formula  space group  case  method  remark  result  observed
InP  R-3m, #166  -  LDA  -  calculated band gap 0.47 eV  InP (zincblende, F-43m): band gap 1.41 eV (0 K)
tetragonal ZrOS  P4/nmm, #129  ε_biax = +1.5% in the (001) plane, all other strains zero  GGA-PBE  -  mean distance to the nearest neighbour 2.398 Å; shortest distance from Zr to its first shell of neighbours 2.218 Å; longest distance from Zr to its first shell of neighbours 2.218 Å  -
CoAgCu3  I4mm  +0.8% biaxial strain in the (001) plane  GGA-PBEsol  -  volume 12.3 Å³/atom  -
AgPb  Pm-3m, #221  -  MACE-MPA-0 (machine-learned potential)  -  volume 24.8 Å³/atom  -
Cs2RuCl6  Fm-3m, #225  -  BLYP  -  volume 35.1 Å³/atom  -
H2CoO2  P-3m1, #164  biaxial ε∥ = -0.5%, (0001) plane  r2SCAN+rVV10  -  spin polarisation near the Fermi level -100 %; largest spin moment on one atom 2.705 μB; energy relative to the unstrained cell 0.161 meV/atom; mean in-plane stress, positive in tension -0.900 GPa  -
MgNiS2  Fd-3m  -  PET-OMat-S (machine-learned potential)  without LO-TO splitting  highest zone-center phonon frequency 311 cm-1  -
spinel CdAl2O4  -  -  LDA  -  volume 10.3 Å³/atom  -
wurtzite GaP  P6_3mc, #186  -  GGA-PBEsol  -  hole mass (harmonic mean over directions) 0.258 m_e; shear modulus (Hill average) 52.50 GPa; Young's modulus (Hill average) 130.4 GPa; elastic constant C11 161.3 GPa; elastic constant C12 53.31 GPa  GaP (F-43m): shear modulus 56.5 GPa; GaP (phase not stated): hole mass 0.6 m_e (4 K); GaP (zincblende, F-43m): Young's modulus 142.9 GPa (isotropic polycrystal average)
Sr2HfZrO6  P4/m, #83  same cell size and shape as Sr2HfTiO6  GGA-PBEsol  -  calculated band gap 3.50 eV  -
Co2Au2In3Al3  Pm, #6  biaxial ε∥ = +1.2%, (001) plane  MACE-MPA-0 (machine-learned potential)  -  energy relative to the unstrained cell 2.596 meV/atom; mean in-plane stress, positive in tension 1.918 GPa  -
tetragonal Ru2Si3  -  biaxial ε∥ = -0.75%, (001) plane  SevenNet-l3i5 (machine-learned potential)  -  energy relative to the unstrained cell 1.546 meV/atom; mean in-plane stress, positive in tension -2.260 GPa  -
Mg4S3Te  P3m1, #156  -  GGA-PBEsol  -  bulk modulus 51 GPa  -
ZrTiS4  P-3m1, #164  biaxial ε∥ = +1%, (0001) plane  PBE+D3(BJ)  -  lattice constant a 3.543 Å; lattice constant c 11.15 Å; density 3.662 g/cm³; mean distance to the nearest neighbour 2.494 Å; shortest distance from Zr to its first shell of neighbours 2.537 Å; longest distance from Zr to its first shell of neighbours 2.537 Å  -
WS2  P63/mmc  +3.6% biaxial strain in the (0001) plane, other dimensions held  PBEsol0  -  calculated band gap 1.74 eV  unstrained WS2 (2H, P63/mmc): band gap 1.35 eV
body-centered tetragonal C  -  -  HSEsol  -  calculated band gap 3.38 eV  C (phase not stated): band gap 5.3 eV